SrV4O8 (C2/m) was studied in spin-polarised G0W0 from HSE06 (with r²SCAN+U's spin-orbit coupling added), where its splitting of the conduction edge between the spins by G0W0 from HSE06 with spin-orbit coupling equals 0.38 eV, its band gap by G0W0 from HSE06 with spin-orbit coupling equals 2.27 eV and its margin from the conduction edge up to the lowest empty d level by G0W0 from HSE06 with spin-orbit coupling equals 0.00 eV.
Within DFT-HSE06, Ba1 O3 Sr2 (P$\bar{3}$m1, No. 164) is found to have a computed band gap of 4.15 eV.
The (10-17) surface of YBi(BO3)2 (R-3) was studied in DFT-r2SCAN, where its ionization potential equals 5.76 eV.
Fe1 Tc1 Ti2 (Fm$\bar{3}$m, No. 225) was studied in PBEsol+DMFT at 600 K with a fixed double counting, paramagnetic, where its paramagnet's gap by DMFT equals 0.0 eV, its mass enhancement by DMFT equals 1.28, its electronic heat capacity coefficient γ by DMFT, per formula unit equals 13.9 mJ/(mol K²), its largest instantaneous local moment along one axis by DMFT equals 1.76 μB and its paramagnet's largest lasting local moment along one axis by DMFT equals 0.28 μB.
The (0001) surface of Fe2Co2Al (R-3m) was studied in DFT-r2SCAN, where its surface energy equals 2.70 J/m2.
Within DFT-r2SCAN, Ti$_3$InC$_2$ MAX phase is found to have a shear modulus of 122 GPa and a Young's modulus of 292 GPa.
The (110) surface of Ni2TiAl (Fm-3m) (no spin) was studied in DFT-r2SCAN, where its work function equals 4.32 eV.
A (010)-oriented surface of B2 K1 O6 Sb1 (Cc, No. 9) was studied in DFT-r2SCAN, where its surface energy equals 1.00 J/m2.
A (11$\bar{2}$6)-oriented surface of B6 Hf2 Zr1 (P6/mmm, No. 191) was studied in DFT-r2SCAN, where its surface energy equals 3.15 J/m2.
Within DFT-HSE06, CuAu-type In$_{0.5}$Ga$_{0.5}$P is found to have a computed least direct gap of 1.76 eV and a computed band gap with spin-orbit coupling of 1.72 eV. Measurements on In0.5Ga0.5P (phase not stated) find a band gap of 1.83 eV (p-type layer in tandem cell). Measurements on In0.5Ga0.5P (alloy, F-43m) find a band gap of 1.9 eV (295 K).
Within DFT-r2SCAN, a (22$\bar{1}$)-oriented surface of M-LiTa$_3$O$_8$ is found to have a surface energy of 1.02 J/m2.
A (110)-oriented surface of chalcopyrite copper aluminum sulfide (I$\bar{4}$2d, No. 122) was studied in r²SCAN+rVV10, where its ionization potential equals 5.68 eV.
Within DFT-r2SCAN, a (10$\bar{1}$0)-oriented surface of B1 Co6 Si2 (P$\bar{6}$2m, No. 189) is found to have a surface energy of 2.16 J/m2.
Ag3 Ni1 Sc4 (P4/mmm, No. 123) was studied in DFT-r2SCAN, where its magnetic moment equals 0.00 μB/atom.
Within r²SCAN+rVV10, B1 Cu2 Ga1 S4 (I$\bar{4}$2m, No. 121) is found to have a magnetic moment of 0.00 μB/atom.
The (100) surface of Nd11Cu4In9 (Cmmm) was studied in DFT-r2SCAN, where its surface energy equals 1.16 J/m2.